{"formula": "chalcopyrite MgSiP2", "sg": "I-42d", "case": "Mo substituting for Mg, 1 in 16", "xc": "MN12-SX", "calculated widest DOS gap near the Fermi level E_F [eV]": 1.194, "calculated HOMO-LUMO gap [eV]": 1.194, "lab value": "undoped MgSiP2 (chalcopyrite, I-42d): band gap = 2.34 eV (UV-vis-NIR transmittance)"}
{"formula": "ordered Mg0.25Cd0.75Te", "sg": "Amm2", "case": "Zn_{Cd} (site 1 of 2), substituted fraction x = 1/12", "xc": "LC-ωPBE", "calculated widest DOS gap near the Fermi level E_F [eV]": 6.500, "calculated HOMO-LUMO gap [eV]": 6.500}
{"formula": "I6Mg2Sr", "case": "freestanding sheet", "xc": "GGA-PBEsol", "calculated widest DOS gap near the Fermi level E_F [eV]": 3.560, "calculated HOMO-LUMO gap [eV]": 3.560}
{"formula": "GaAlPAs", "sg": "Pmm2", "case": "Te substituting for As, 25% Te", "xc": "HSE", "calculated widest DOS gap near the Fermi level E_F [eV]": 1.232, "calculated HOMO-LUMO gap [eV]": 0.000}